{"compound": "Sn3N4", "space_group": "I-43d", "system": "at 20 GPa", "method": "MACE-MPA-0 (machine-learned potential)", "volume [Å³ per atom]": 11}
{"compound": "ordered Ba0.5Sr0.5RuO3", "space_group": "Amm2, #38", "system": "+1.6% [100] uniaxial strain", "method": "GGA-PBEsol", "lattice constant a [Å]": 7.580, "lattice constant b [Å]": 3.242, "lattice constant c [Å]": 10.23, "density [g/cm³]": 6.909, "mean distance to the nearest neighbour [Å]": 2.116, "shortest distance from Sr to its first shell of neighbours [Å]": 2.534}
{"compound": "hexagonal potassium antimonide", "method": "GGA-PBEsol", "volume [Å³ per atom]": 42, "experiment": "volume 42.02 Å³/atom (diffraction)"}
{"compound": "NiSi2", "space_group": "Fm-3m", "system": "-1% biaxial strain in the (111) plane", "method": "GGA-PBE", "calculated band gap [eV]": 0.0}
{"compound": "L12 InAg3", "system": "biaxially strained by +0.5% in the (110) plane", "method": "GGA-PBEsol", "volume [Å³ per atom]": 18, "experiment": "unstrained InAg3 (Pm-3m): volume 17.79 Å³/atom (diffraction)"}
{"compound": "CdSnSSe", "space_group": "P4/mmm, #123", "method": "DFT-LDA", "calculated band gap [eV]": 0.0}
{"compound": "marcasite-type ruthenium diphosphide", "space_group": "Pnnm, #58", "method": "PET-MAD-S 1.6+D3(BJ) (machine-learned potential)", "shear modulus (Hill average) [GPa]": 129.2, "Young's modulus (Hill average) [GPa]": 300.4, "Poisson's ratio (Hill average)": 0.162, "longitudinal speed of sound in a polycrystal [km/s]": 7.139, "transverse speed of sound in a polycrystal [km/s]": 4.532, "elastic Debye temperature [K]": 610.7}
{"compound": "VTaP2", "space_group": "P4/mmm, #123", "method": "r²SCAN", "remark": "not the ground state", "net moment [μB per atom]": 0.5}
{"compound": "ordered Hf0.75Ti0.25C", "space_group": "Pmmm, #47", "method": "GGA-PBEsol", "longest distance from C to its first shell of neighbours [Å]": 2.308}
{"compound": "In4Ga3AlN8", "space_group": "Pm", "system": "+1% biaxial strain in the (001) plane", "method": "GGA-PBE", "volume [Å³ per atom]": 14}
{"compound": "AlB3N2P2", "space_group": "Imm2", "method": "GFN1-xTB (tight binding)", "remark": "doubtful: it relaxed to a cell whose proportions differ from the given one's by over 8%", "lowest optical phonon at the zone centre (negative if imaginary) [cm⁻¹]": -78.07}
{"compound": "WO3", "space_group": "Cmcm", "system": "+3% shear strain between [001] and [100]", "method": "r²SCAN", "remark": "without LO-TO splitting", "top optical phonon [cm⁻¹]": 1009}
{"compound": "CuCo4", "space_group": "Cm, #8", "system": "-1% [100] uniaxial strain", "method": "GGA-PBEsol", "lattice constant a [Å]": 8.989, "lattice constant b [Å]": 2.477, "lattice constant c [Å]": 9.434, "density [g/cm³]": 9.472, "mean distance to the nearest neighbour [Å]": 2.424, "shortest distance from Cu to its first shell of neighbours [Å]": 2.435}
{"compound": "tetragonal perovskite barium titanate", "system": "biaxially strained by +1.6% in the (110) plane", "method": "GW (G0W0@LDA)", "calculated band gap [eV]": 3.3, "experiment": "unstrained BaTiO3 (tetragonal, P4mm): band gap 3.3 eV"}
{"compound": "Li2CrTe2", "space_group": "P-4m2", "method": "GGA-PBE", "volume [Å³ per atom]": 26}
{"compound": "WHfLi2O6", "space_group": "C2, #5", "system": "-0.8% [001] uniaxial strain", "method": "GGA-PBE", "remark": "doubtful", "hole mass (harmonic mean over directions) [m_e]": 1.696}